{"formula": "MgHgZn4Te6", "sg": "#8", "case": "point defect Hg_i×, 36 atoms per supercell, pure elements as reference", "xc": "AM05", "remark": "doubtful: it includes the strain energy of another functional's geometry", "defect formation energy [eV]": 1.2}
{"formula": "Ta5Mo(0 1 0) surface", "sg": "#65", "case": "20.8-Å-thick slab", "xc": "r2SCAN+rVV10+SOC", "γ_surf [J m⁻²]": 3.0}
{"formula": "PdZrSb2(1 0 0) surface", "sg": "#129", "case": "8.5-Å-thick slab", "xc": "vdW-DF3-opt2", "remark": "doubtful: it includes the strain energy of another functional's geometry", "γ_surf [J m⁻²]": 1.1}
{"formula": "Fr2LiInCl6", "sg": "Fm-3m", "case": "neutral Cl vacancy, 30-atom cell", "xc": "DFT (r2SCAN)", "mean outward relaxation of the nearest neighbours around the defect [Å]": 0.152, "maximum atomic displacement in the host lattice [Å]": 0.354}
{"formula": "MoMnFeGa", "sg": "F-43m", "case": "(110) surface, 8.2 Å film", "xc": "PBEsol+DMFT", "largest local d moment surviving at long times in the paramagnet [μ_B]": 2.769, "largest instantaneous d-shell magnetic moment [μ_B]": 3.142}
{"formula": "Sc3RuRh2Ga3", "sg": "P-62m", "case": "(10-10) surface, 12.6 Å film", "xc": "r2SCAN+SOC", "WF [eV]": 3.9}
{"formula": "SrCa4Ag2", "sg": "#11", "xc": "DFT (PBEsol)", "Debye temperature Θ_D from the average sound velocity [K]": 187.7}
{"formula": "MgCdZnTe3(0 1 0) surface", "sg": "#8", "case": "4.5-Å-thick slab", "xc": "hybrid DFT (HSE06)", "ionisation energy [eV]": 6.1}
{"formula": "InSn2Te3(11-20) surface", "sg": "#164", "case": "6.6-Å-thick slab", "xc": "r2SCAN+SOC", "WF [eV]": 4.5}
{"formula": "HfZrCGe", "sg": "#187", "case": "point defect Zr_Hf×, 32 atoms per supercell", "xc": "WC", "electronic DOS in a window of about ±0.4 eV centered on the Fermi energy [states/eV per atom]": 0.362}
{"formula": "YCuSi", "sg": "P-6m2", "xc": "DFT (PBEsol)", "remark": "doubtful: it relaxed to a cell whose proportions differ from the given one's by over 8%", "electronic DOS in a window of about ±0.2 eV centered on the Fermi energy [states/eV per atom]": 0.587, "⟨v_F⟩ [10⁵ m/s]": 4.846}
{"formula": "Pb3SnSSe3", "sg": "P1", "case": "neutral Se-on-Sn antisite, 32-atom cell, from the pure elements", "xc": "hybrid DFT (HSE06)", "defect formation energy [eV]": 1.8}
{"formula": "Ru3NiAl4", "sg": "#139", "case": "point defect Pt_Ni, sublattice concentration 1/4", "xc": "hybrid DFT (HSE06)", "electronic DOS in a window of about ±0.4 eV centered on the Fermi energy [states/eV per atom]": 0.292}
{"formula": "La5YIn6", "sg": "#12", "case": "point defect V_La× (site 1 of 3), 24 atoms per supercell", "xc": "DFT (r2SCAN)", "remark": "doubtful: the result may have an error that comes from the set-up or the analysis", "mean outward relaxation of the nearest neighbours around the defect [Å]": -0.209}
{"formula": "Cs4La4Bi4SeS", "sg": "#65", "xc": "HSEsol", "theoretical E_g [eV]": 0.0}
{"formula": "HP2-SiS2", "sg": "P21/c", "case": "Fe substituting for Si (site 2 of 3), 1 in 12", "xc": "DFT (r2SCAN)", "total spin moment per cell [μ_B]": 4.008, "maximum spin magnetic moment on a single atom [μ_B]": 3.053}
{"formula": "Pt5Au(1 1 0) surface", "sg": "#123", "case": "5.9-Å-thick slab", "xc": "DFT (r2SCAN)", "theoretical E_g [eV]": 0.0}
{"formula": "GeSi6C6Sn", "sg": "#8", "xc": "DFT (r2SCAN)", "a-axis lattice constant [Å]": 14.31, "b [Å]": 3.215, "lattice parameter c [Å]": 8.039}
{"formula": "Ca2Pb", "sg": "#62", "case": "point defect Cu_i×, 24-atom host supercell, Pb-rich regime", "xc": "DFT (PBEsol)", "defect formation energy [eV]": 1.1}
{"formula": "La2Si2O7", "sg": "#12", "experimental value": "La2Si2O7 (P-1): volume = 13.17 Å³/atom (diffraction)", "xc": "r2SCAN+D4", "atomic volume [A^3/atom]": 15}
{"formula": "In5GaAs4Sb2", "sg": "#25", "xc": "hybrid DFT (HSE06)", "theoretical energy gap between occupied and unoccupied states [eV]": 0.070}
{"formula": "Mo2SSeTe2", "case": "two-dimensional (2D) nanosheet", "xc": "HSE06+SOC", "remark": "doubtful", "electron affinity [eV]": 3.7}
{"formula": "MgLaZnIn2(1 0 0) surface", "sg": "#119", "case": "6.7-Å-thick slab", "xc": "HISS", "remark": "doubtful: it includes the strain energy of another functional's geometry", "γ_surf [J m⁻²]": 1.0}
{"formula": "ZrPtPd2", "sg": "#123", "xc": "r2SCAN+SOC", "remark": "doubtful: the average over energy may be far from the value at the Fermi level itself, and can even change the other way", "electronic DOS in a window of about ±0.4 eV centered on the Fermi energy [states/eV per atom]": 0.444}